When HgMg2Li3 in P3m1 is calculated with r2SCAN meta-GGA, the mean atomic volume is 19 Å3/atom.
When AlFeSr2O6 in P4/mmm is calculated with r2SCAN meta-GGA, the mean atomic volume is 11 Å3/atom.
We ran r2SCAN meta-GGA on Ce4Ba3O9 in R3 and found that its mean atomic volume is 19 Å3/atom.
When ReNF in P21/c is calculated with DFT (PBE), the mean atomic volume is 12 Å3/atom.
When PdCdO3 in R-3 is calculated with r2SCAN meta-GGA, the mean atomic volume is 12 Å3/atom.
When IrCoMnGe in F-43m is calculated with r2SCAN meta-GGA, the mean atomic volume is 13 Å3/atom.
We ran DFT (PBE) on Zr2GeTe2 in R-3m and found that its mean atomic volume is 27 Å3/atom.
When HgSrF3 in P-3m1 is calculated with r2SCAN meta-GGA, the mean atomic volume is 18 Å3/atom.
We ran r2SCAN meta-GGA on ScRbSiO4 in R-3 and found that its mean atomic volume is 16 Å3/atom.
We ran r2SCAN meta-GGA on InBiCs2I6 in Fm-3m and found that its mean atomic volume is 50 Å3/atom.
We ran r2SCAN+rVV10 on SnBr2 in Pnma and found that its mean atomic volume is 31 Å3/atom.
In the lab, InGd3N (Pm-3m) shows a volume of 23.00 Å³/atom (diffraction). We ran DFT (PBE) on InGd3N in Pm-3m and found that its mean atomic volume is 23 Å3/atom.
We ran r2SCAN+rVV10 on Cr3TeBr6Cl in P3m1 and found that its mean atomic volume is 26 Å3/atom.
We ran r2SCAN+rVV10 on Cs2LiScBr6 in Fm-3m and found that its mean atomic volume is 31 Å3/atom.
Experimentally, HfO2 (P21/c) has a volume of 11.53 Å³/atom (diffraction). When anatase HfO2 in I41/amd is calculated with DFT (PBE), the mean atomic volume is 14 Å3/atom.
We ran HSE06 hybrid DFT on BiCaO2Cl in P21/m and found that its mean atomic volume is 20 Å3/atom.